DFT results

With rVV10, we obtain for tetragonal tin chloride (SnCl4) (space group I-42m) a lowest optical phonon at the zone centre (negative if imaginary) of 65.83 cm⁻¹.
Calculations on tetragonal intermetallic CaIr2Al3 (space group P4/mmm) with r2SCAN+SOC yield a calculated band gap of 0.0 eV.
Calculations on orthorhombic Na3HF2 (space group Immm) (+1.6% strain applied along the [001] axis) with G0W0+BSE yield a binding energy of the lowest direct exciton of 1.936 eV, an energy of the lowest bright exciton of 7.336 eV and a refractive index at 589 nm with excitons of 1.468.
With Stillinger-Weber (force field), we obtain for trigonal HgCd3SeTe3 (space group P3m1) a volume of 32 Å³/atom.
With HSE06 hybrid DFT, we obtain for tetragonal intermetallic MoAu6Al (space group P4/mmm) (remark: not the ground state) a density of states within about 0.2 eV of the Fermi level of 0.348 states/eV per atom, a spin polarisation near the Fermi level of -11.95 % and a largest spin moment on one atom of 3.109 μB.
Calculations on hexagonal lanthanum palladium silicide (LaPdSi) (space group P-6m2) with LDA (VWN) yield a calculated band gap of 0.0 eV.
With PET-OMat-S (machine-learned potential), we obtain for rhombohedral indium gallium aluminum phosphide (InGa4Al2P7) (space group R3m) a volume of 22 Å³/atom.
Calculations on CaTiO3 (space group Imma) with HSE06 hybrid DFT yield a calculated band gap of 3.8 eV. In experiments on CaTiO3 (perovskite, Pnma), the band gap is 3.5 eV (approximate).
With r2SCAN meta-GGA, we obtain for cubic intermetallic CaYCd2 (space group Fm-3m) a resistivity at 300 K of 19 μΩ cm.
With optB88-vdW, we obtain for Pt3Pd6Tl2Cd (space group C2/m) a density of states within about 0.4 eV of the Fermi level of 0.811 states/eV per atom.
Calculations on rhombohedral potassium copper antimonide (K3Cu3Sb2) (space group R-3m) with B3LYP yield a calculated band gap of 2.4 eV.
Calculations on cubic intermetallic TiTaCr4 (space group F-43m) (biaxial ε_∥ = -2%, (110) plane) with r2SCAN+rVV10 yield a volume of 13 Å³/atom.
Calculations on CuPb2As3 (space group Cc) (-1.5% biaxial strain in the (010) plane) with GGA-PBEsol yield a volume of 27 Å³/atom.
With r2SCAN meta-GGA, we obtain for tetragonal intermetallic Hf2WNi (space group P4/mmm) (lattice fixed to that of Ti2WNi) a lowest optical phonon at the zone centre (negative if imaginary) of 107.1 cm⁻¹.
Calculations on Ta3Nb3Ir2 (space group R32) with r2SCAN meta-GGA yield a resistivity from phonons at 300 K (in the basal plane) of 22.17 μΩ cm, a resistivity from phonons at 300 K (along c) of 22.16 μΩ cm, an electron-phonon coupling constant λ of 0.283 and an electrons' mean free path at 300 K of 8.329 nm.
Calculations on wolframite-type ScTaO4 (-2% strain applied along the [010] axis) with PET-OMat-S (machine-learned potential) yield an energy relative to the unstrained cell of 2.587 meV/atom and a uniaxial stress, positive in tension of -3.477 GPa.
Calculations on monoclinic Cd7S4TeSe2 (space group Cm) with r2SCAN+SOC (remark: doubtful: it includes the strain energy of another functional's geometry) yield a formation energy of -0.8 eV/atom.
With r2SCAN+rVV10, we obtain for monoclinic SnGe2Se6 (space group C2/m) (remark: doubtful: it relaxed to a cell whose proportions differ from the given one's by over 8%) a density of states within about 0.2 eV of the Fermi level of 0.184 states/eV per atom, a shear modulus (Hill average) of 17.61 GPa, a Young's modulus (Hill average) of 44.70 GPa and a Poisson's ratio (Hill average) of 0.269.
Calculations on monoclinic magnesium cadmium zinc sulfide (MgCdZn2S4) (space group Cm) (biaxial ε_∥ = +0.8%, (001) plane) with GGA-PBEsol (remark: without LO-TO splitting) yield a highest zone-center phonon of 346 cm-1.
With r2SCAN+D3(BJ), we obtain for β-AuSe (space group C2/m) (+1% strain applied along the [001] axis) a longest distance from Se to its first shell of neighbours of 2.498 Å.
Calculations on SrMgCdAs2O8 (space group R3) with r2SCAN meta-GGA yield a formation energy of -2.0 eV/atom.
Calculations on WMoSi2C4 (space group P3m1) (+1% uniaxial strain along [0001]) with OFR2 yield a density of states within about 0.2 eV of the Fermi level of 0.415 states/eV per atom, an energy relative to the unstrained cell of 1.375 meV/atom and a uniaxial stress, positive in tension of 4.055 GPa.
With GGA-PBEsol, we obtain for orthorhombic MgZnGeO4 (space group Imma) a transverse speed of sound in a polycrystal of 3.939 km/s and an elastic Debye temperature of 600.6 K.
Calculations on orthorhombic LaScO3 (space group Pnma) (+1.6% biaxial (001) strain at constant perpendicular cell length) with RS-DDH yield a calculated band gap of 6.3 eV. In the lab, unstrained LaScO3 (Pnma) shows a band gap of 6.0 eV (onset of optical conductivity).